First-principles data

With MACE-MPA-0 (machine-learned potential), we obtain for γ-CuI a volume of 28.2 Å³/atom. In the lab, it shows a volume of 29.08 Å³/atom (diffraction).
Calculations on the FTaV (010) surface (Cm) (6.1 Å thick film) with LDA yield a work function of 3.91 eV.
With PET-OMAD-S (machine-learned potential), we obtain for Bi3SbSe3Te3 (Cm) a volume of 30.3 Å³/atom.
With LDA, we obtain for the alpha-NiS (10-10) surface (P63/mmc) (11.8 Å thick film) (remark: doubtful: it includes the strain energy of another functional's geometry) a surface energy of 0.92 J/m2.
Calculations on the rutile O2Sn (100) surface (P42/mnm) (4.8 Å thick film) with r2SCAN yield an electron affinity of 6.08 eV. Experimentally, O2Sn (P42/mnm) has an electron affinity of 4.8 eV.
With SCAN, we obtain for FeB-type HfSi (remark: doubtful: it includes the strain energy of another functional's geometry) an energy of formation of -0.81 eV/atom. Experiment gives HfSi (Pnma) a formation enthalpy of -142 kJ/mol (298 K).
Calculations on the Pb2SeSnTe2 (10-10) surface (P-3m1) (15.7 Å thick film) with optB88-vdW (remark: doubtful: it includes the strain energy of another functional's geometry) yield a surface energy of 0.50 J/m2.
With LDA, we obtain for In6S3Se2Te (Cm) a theoretical band gap of 0.18 eV.